Computed values

1. YAlGa2N4 (space group I-4): PET-OMat-S+D3(BJ) (machine-learned potential) (remark: without LO-TO splitting) ω_max(Γ) 640 1/cm
2. ordered Mg₀.₂₅Cd₀.₇₅S₀.₇₅Se₀.₂₅ (space group Pm, no. 6): PET-MAD-S 1.6 (machine-learned potential) volume 25.5 Å^3/atom
3. ordered In₀.₅Ga₀.₅As₀.₇₅Sb₀.₂₅ (space group R3m, no. 160), +0.75% [0001] uniaxial strain: WC strain energy 0.453 meV per atom, uniaxial stress (tension positive) 0.713 GPa
4. ordered ZnS₀.₇₅Se₀.₂₅ (space group P3m1, no. 156), +1% isotropic strain within the (0001) plane: AM05 volume 20.8 Å^3/atom
5. NaBiS₂ (space group R-3m, no. 166), +3% [11-20] uniaxial strain: GW (G0W0 from PBE) calculated bandgap 1.93 eV [measured: NaBiS2 (alloy, Fm-3m): band gap = 1.4 eV (nanostructure, optical absorption)]
6. C15 ZrV₂ (space group Fd-3m, no. 227), (001) in-plane biaxial strain of -3.6%, no out-of-plane cell relaxation: DFT (r2SCAN) calculated bandgap 0.00 eV [measured: unstrained ZrV2 (Fd-3m): band gap = 0 eV (a metal, no gap)]
7. ordered Mg₀.₅Zn₀.₅O (space group P-4m2, no. 115), -1.2% isotropic strain within the (001) plane: DFT (PBE) a 3.243 angstrom, cell length c 4.628 angstrom, D_calc 4.152 g/cm³, nearest-neighbor distance averaged over all atoms 1.986 angstrom, shortest bond length from Zn to its first coordination sphere 2.003 angstrom, longest Zn–neighbour distance in the first coordination sphere 2.003 angstrom
8. RbCaBr3 (space group Pm-3m): DFT (PBEsol) (remark: doubtful) harmonic average of the effective mass of holes over crystal directions 1.313 m_e
9. Ge₂V₂Te₅ (space group P-3m1, no. 164): DFT-LDA total magnetic moment per atom 0.45 μ_B/atom
10. Cd₂MoSiO₆ (space group Fm-3m, no. 225): DFT (PBE) DOS within ~0.2 eV of EF 0.317 states/eV per atom, spin polarisation near the Fermi level 75.79 %, maximum local spin moment 1.259 Bohr magnetons
11. wurtzite CuCl, +1% [1-100] uniaxial strain: PW91 calculated bandgap 0.58 eV [measured: unstrained CuCl (F-43m): band gap = 3.4 eV (0 K)]
12. ordered Ta₀.₂₅Nb₀.₇₅N (space group Pmm2, no. 25): DFT (PBE) (remark: doubtful) static dielectric constant κ 26.7
13. ZnPb₃O₄ (space group I4mm, no. 107): PBE+D3(BJ) wavenumber of the lowest-lying optical phonon at the Brillouin zone centre (negative if imaginary) 60.72 1/cm
14. In4TeSeS2 (space group P3m1), P3m1 order with 0% unlike pairs: DFT-LDA (remark: doubtful: the gap is so narrow that the bands may be crossed or inverted) calculated bandgap 0.05 eV
15. ordered CoGe₀.₅Si₀.₅ (space group Pmn2₁, no. 31): DFT (PBEsol) DOS within ~0.2 eV of EF 0.582 states/eV per atom, spin polarisation near the Fermi level -22.56 %, maximum local spin moment 0.290 Bohr magnetons
16. Sc₂PtGa (space group Fm-3m, no. 225): DFT (PBE) calculated bandgap 0.00 eV
17. cubic CsPbBr₃, +1.5% [110] uniaxial strain: DFT (r2SCAN) (remark: doubtful: the result may have an error that comes from the set-up or the analysis) conduction-band effective mass 0.25 m_e
18. Bi₂InN₃ (space group P-3m1, no. 164): DFT (r2SCAN) volume 15.4 Å^3/atom
19. Ta₃W₄Ag (space group Pm, no. 6), under 5 GPa: DFT (PBE) DOS within ~0.2 eV of EF 0.702 states/eV per atom
20. RhNiAl2 (space group P4/mmm): DFT (PBE) ΔEf -0.82 eV/atom
21. AuCu7O4 (space group P2/m): DFT (PBEsol) calculated bandgap 0.42 eV
22. CuAu-I-type MnPd, +3% shear deformation between [100] and [001]: DFT (PBEsol) total magnetic moment per atom 0.00 μ_B/atom
23. Sc₃In₃AlN₇ (space group Cm, no. 8): DFT (r2SCAN) volume 11.6 Å^3/atom
24. Cs2Sn4Cl5Br5 (space group Cm), -2.4% uniaxial strain along [100]: DFT (PBE) a 11.78 angstrom, b-axis lattice constant 15.89 angstrom, cell length c 8.447 angstrom, D_calc 3.862 g/cm³, nearest-neighbor distance averaged over all atoms 2.830 angstrom, shortest bond length from Cs to its first coordination sphere 3.670 angstrom